DFT results

Crystal  Symmetry  System  lab value  Functional  Remark  Calculated band gap [eV]
Ca3Ag2Sn2As4  P-3m1  -  -  DFT-HSE06  -  0.00
KNi2Te2  I4/mmm  -  -  DFT (LDA)  -  0.00
potassium hexafluoropalladate(IV)  Fm-3m  -  -  DD-PBE0  -  7.83
rhombohedral LaAlO3  R-3c  +4.5% shear strain between [0001] and [11-20]  unstrained LaAlO3 (perovskite, R-3c): band gap 5.6 eV  DFT-HSE06  -  4.78
platinum  R-3m  -2% biaxial strain in the (0001) plane  unstrained Pt (phase not stated): band gap 0 eV (a metal, no gap)  DFT-HSE06  -  0.00
YCo  Cmcm  -2% uniaxial strain along [100]  -  DFT-HSE06  -  0.00
Ta4RhSi  I422  -  -  DFT-HSE06  -  0.00
C11H6ClO3P  P-1  at 3 GPa  -  PBE0  -  3.84
Ni2Pd4Ge3  Amm2  -1% biaxial strain in the (001) plane  -  SG4  -  0.00
B7As3Sb4  R3  -2.4% biaxial strain in the (0001) plane  -  HSEsol  -  1.27
K2SI3Br3  Fmm2  +2.4% biaxial strain in the (001) plane, other dimensions held  -  r2SCAN+D3(BJ)  -  1.06
orthorhombic perovskite strontium molybdenum trioxide  Imma  +1.5% uniaxial strain along [001]  -  DFT-HSE06  doubtful  0.00
TaMo3Ni2Co2  Fmm2  on the lattice of TaMo3Rh2Co2  -  DFT-HSE06  -  0.00
SeO2  P42/mbc  +4.5% shear strain between [110] and [001]  -  HSE06+D3(BJ)  -  5.01
TiWS2Se2  P-3m1  -  -  HISS  -  0.00
Pb5HgS3Te3  P3m1  -  -  DFT-HSE06  -  0.86
C16H11ClO  P1  -  -  r2SCAN+D3(BJ)-ATM  -  2.39
Cd2Sn2SeS3  I4/mmm  -  -  DFT-HSE06  -  0.00
SrLa2NbO6  R-3  -  -  LAK  -  0.00
C10H6As4Te4  Fmmm  -  -  HSE06+D3(BJ)  -  0.71
titanium(II) telluride  Cmcm  -  -  DFT-HSE06  -  0.00
Ca2MgPd4Ga3  P-4m2  -  -  HSE12+SOC  -  0.00
In2CuAu3Sn3  P3m1  -  -  r2SCAN+rVV10  -  0.00
ordered In0.75Al0.25P  R-3m  -1.5% uniaxial strain along [0001]  In0.75Al0.25P (alloy, P63mc): band gap 2.05 eV (nanostructure, 300 K, cathodoluminescence)  DFT-HSE06  -  0.00